Calculated properties

Calculations on hexagonal Ni3AuInBi (#187) (at the lattice parameters of Ni3CuInBi) with HSE06 yield a theoretical band gap of 0.00 eV.
Calculations on rhombohedral SrCoCuZn (#160) with TASK yield a theoretical band gap of 0.00 eV.
Calculations on gamma-Nb4N3 (#139) ([110] axis strained uniaxially by -1.5%) with optPBE-vdW yield a theoretical band gap of 0.00 eV. When unstrained Nb4N3 (tetragonal, I4/mmm) is measured, the band gap is 0 eV (a metal, no gap).
With LDA, we obtain for C6H10F6N2Si (P2/c) (at 4 GPa) a theoretical band gap of 4.05 eV.
Calculations on trigonal Hf2Sn3S2Se8 (#156) with MVS yield a theoretical band gap of 1.24 eV.
Calculations on tetragonal Zr8NiPtGa2 (#89) with r2SCAN yield a theoretical band gap of 0.00 eV.
Calculations on PtPdCdIn (Pmmm) with WC yield a theoretical band gap of 0.00 eV.
Calculations on orthorhombic Fr9SbAs2 (#71) with PBEsol yield a theoretical band gap of 0.00 eV.
Calculations on hexagonal yttrium disilicide (YSi2) (#191) ([0001] axis strained uniaxially by -1%) with LDA yield a theoretical band gap of 0.00 eV. Measurements on unstrained YSi2 (phase not stated) find a band gap of 0 eV (metallic, no gap).
Calculations on cubic SnHg3S4 (#215) (biaxially strained by +1% in the (001) plane) with GW (G0W0 from r2SCAN) yield a theoretical band gap of 0.95 eV.
With PBEsol, we obtain for tetragonal ZrHf2Al4 (#139) a theoretical band gap of 0.00 eV.
With LDA, we obtain for alpha-CF4 (C2/c) (+1.5% biaxial strain in the (001) plane) a theoretical band gap of 9.03 eV.
With HSE06, we obtain for tetragonal NaClF (#139) (biaxially strained by +1.6% in the (110) plane) a theoretical band gap of 3.60 eV.
With HSE06, we obtain for tetragonal yttrium orthoniobate (YNbO4) (#141) a theoretical band gap of 5.68 eV. Experimentally, YNbO4 (C2/c) has a band gap of 4.1 eV.
With B1WC, we obtain for orthorhombic bismuth(III) telluride (Bi2Te3) (#43) a theoretical band gap of 0.82 eV. Experiment gives Bi2Te3 (R-3m) a band gap of 0.13 eV (298 K).
Calculations on Sr2MgMoO6 (P-1) with WC yield a theoretical band gap of 2.19 eV. As measured, it has an optical gap of 2.7 eV (at room temperature, from the onset of optical absorption).